{"compound": "TiWO5", "space_group": "Pm", "system": "-2.4% strain applied along the [001] axis", "method": "DFT (PBEsol)", "V/N [Å³/atom]": 12}
{"compound": "AlBN2", "space_group": "P-62m", "method": "DFT-LDA", "ΔEf [eV per atom]": -1.2}
{"compound": "Ba2RuTaO6", "space_group": "P4/mmm", "system": "(001)-plane biaxial strain: +1.2%", "method": "DFT-LDA", "magnetic moment per atom [μ_B/atom]": 0.1}
{"compound": "HgBr", "space_group": "I4/mmm", "measured": "volume 30.00 Å³/atom (diffraction)", "method": "r2SCAN+D4", "V/N [Å³/atom]": 31}
{"compound": "MgSiAs2", "space_group": "P3m1", "method": "DFT (PBE)", "remark": "without LO-TO splitting", "highest Γ-point phonon frequency [cm⁻¹]": 421}
{"compound": "Pb2TiSnO6", "space_group": "P4mm", "method": "revPBE", "remark": "doubtful: it includes the strain energy of another functional's geometry", "ΔEf [eV per atom]": -1.6}
{"compound": "LuScO2Br2", "space_group": "P4mm", "system": "(001)-plane biaxial strain: -2.4%", "method": "PBE+D3(BJ)", "static εr": 17}
{"compound": "CuTi", "space_group": "Pm-3m", "system": "using the CuZr cell parameters", "method": "revPBE", "remark": "doubtful", "magnetic moment per atom [μ_B/atom]": 0.5}
{"compound": "nickel monoxide", "space_group": "Fm-3m", "measured": "Debye temperature 595 K (NaCl structure, calorimetric)", "method": "r2SCAN meta-GGA", "remark": "not the ground state", "Debye temperature from elastic constants [K]": 608.6}
{"compound": "Ga2S2Se", "space_group": "P-3m1", "system": "at 1 GPa", "method": "rVV10", "DOS near EF (about ±0.2 eV) [states/eV per atom]": 0.544}
{"compound": "Sr2AsNbTe6", "space_group": "P-3m1", "method": "MACE-MPA-0 (machine-learned potential)", "second-order elastic constant C11 [GPa]": 52.51, "second-order elastic constant C12 [GPa]": 34.00, "second-order elastic constant C13 [GPa]": 24.72, "second-order elastic constant C33 [GPa]": 46.41, "second-order elastic constant C44 [GPa]": -9.94}
{"compound": "InB3N2As2", "space_group": "Pmm2", "method": "rVV10", "V/N [Å³/atom]": 15}
{"compound": "MoReS3Te", "space_group": "P3m1", "method": "PBE+D3(BJ)", "DOS near EF (about ±0.2 eV) [states/eV per atom]": 0.356}
{"compound": "ordered AlTe0.5S0.5", "space_group": "Fmmm", "method": "PET-OMAD-S (machine-learned potential)", "V/N [Å³/atom]": 24}
{"compound": "Ta3AlC2", "space_group": "P63/mmc", "measured": "a = 3.09, c = 19.16 Å, density 12.2 g/cm³ (theoretical density from lattice parameters)", "method": "DFT (PBEsol)", "a-axis length [Å]": 3.077, "c-axis lattice parameter [Å]": 19.13, "crystal density [g/cm^3]": 12.58, "mean nearest-neighbor separation [Å]": 2.291, "smallest first-neighbour distance of aluminum [Å]": 2.843, "maximum distance from Al to its first-shell neighbors [Å]": 3.077}
{"compound": "TiTa3Co8", "space_group": "P-4m2", "system": "(001)-plane biaxial strain: -1%", "method": "DFT (PBEsol)", "a-axis length [Å]": 4.631, "c-axis lattice parameter [Å]": 6.676, "crystal density [g/cm^3]": 12.32, "mean nearest-neighbor separation [Å]": 2.445, "smallest first-neighbour distance of titanium [Å]": 2.718, "maximum distance from Ti to its first-shell neighbors [Å]": 2.833}
{"compound": "TaNbV2O10", "space_group": "Pm", "method": "r2SCAN+D3(BJ)-ATM", "mh* (harmonic average over directions) [mₑ]": 2.394}
{"compound": "ordered ZnS0.75Te0.25", "space_group": "Cm", "system": "(001)-plane biaxial strain: -3%", "method": "GLLB-SC", "CBM effective mass [mₑ]": 0.20}
{"compound": "Pb3S2Se", "space_group": "P-3m1", "method": "SevenNet-0 (machine-learned potential)", "polycrystalline shear modulus in the Voigt-Reuss-Hill approximation [GPa]": 21.62, "E_VRH [GPa]": 56.21, "second-order elastic constant C11 [GPa]": 74.57, "second-order elastic constant C12 [GPa]": 28.07, "second-order elastic constant C13 [GPa]": 38.19, "second-order elastic constant C33 [GPa]": 63.39}
{"compound": "Ba2CoO3", "space_group": "C2/c", "method": "PBE+U", "ΔEf [eV per atom]": -2.4}
{"compound": "LiNbO3", "space_group": "C2/m", "system": "+1% biaxial strain in the (001) plane", "method": "DFT (PBE)", "remark": "doubtful", "CBM effective mass [mₑ]": 3.06}
{"compound": "magnesium ditantalate", "space_group": "P4_2/mnm", "system": "at 12 GPa", "measured": "MgTa2O6 (P42/mnm) at ambient pressure: volume 11.38 Å³/atom (diffraction)", "method": "DFT (PBEsol)", "V/N [Å³/atom]": 11}
{"compound": "BST 50/50", "space_group": "P4/mmm", "method": "LAK", "remark": "doubtful: it includes the strain energy of another functional's geometry", "ΔEf [eV per atom]": -3.5}
{"compound": "ordered Zr0.5Ti0.5O2", "space_group": "Cmmm", "system": "+0.75% strain applied along the [010] axis", "method": "PET-OMAD-S (machine-learned potential)", "strain energy [meV/atom]": 0.762, "uniaxial tensile stress (negative in compression) [GPa]": 2.826}
{"compound": "NaCrSe2", "space_group": "R-3m", "system": "+0.75% strain applied along the [1-100] axis", "measured": "unstrained NaCrSe2 (R-3m): ordered moment 2.3 μB (for Cr, neutron diffraction)", "method": "DFT (PBEsol)", "maximum atom-resolved spin moment [μ_B]": 2.798, "strain energy [meV/atom]": 0.259, "uniaxial tensile stress (negative in compression) [GPa]": 0.674}
{"compound": "ordered AlP0.8As0.2", "space_group": "Imm2", "system": "-3% strain applied along the [100] axis", "method": "WC", "CBM effective mass [mₑ]": 0.32}
{"compound": "ordered Sn0.25Ge0.75Se", "space_group": "Pm", "method": "GLLB-SC", "CBM effective mass [mₑ]": 0.24}
{"compound": "cadmium(II) sulfide", "space_group": "P6_3mc", "system": "using the CdSe cell parameters", "measured": "unstrained CdS (P63mc): band gap 2.42 eV (bulk)", "method": "HSE06@PBE", "calculated smallest direct gap [eV]": 1.601}
{"compound": "In5GaN6", "space_group": "P31m", "method": "mBJ", "calculated E_gap [eV]": 1.1}
{"compound": "tungsten trisulphide", "space_group": "Pm-3m", "system": "(001)-plane biaxial strain: +4.5%", "method": "DFT (PBEsol)", "remark": "doubtful", "lowest Γ-point phonon frequency excluding acoustic modes (imaginary reported as negative) [cm⁻¹]": -128.7}
{"compound": "SrTe2", "space_group": "Pa-3", "method": "PBEsol+D3(BJ)", "V/N [Å³/atom]": 38}
{"compound": "ordered In0.5Al0.5P", "space_group": "R3m", "system": "+2.4% strain applied along the [11-20] axis", "method": "r2SCAN+rVV10", "V/N [Å³/atom]": 23}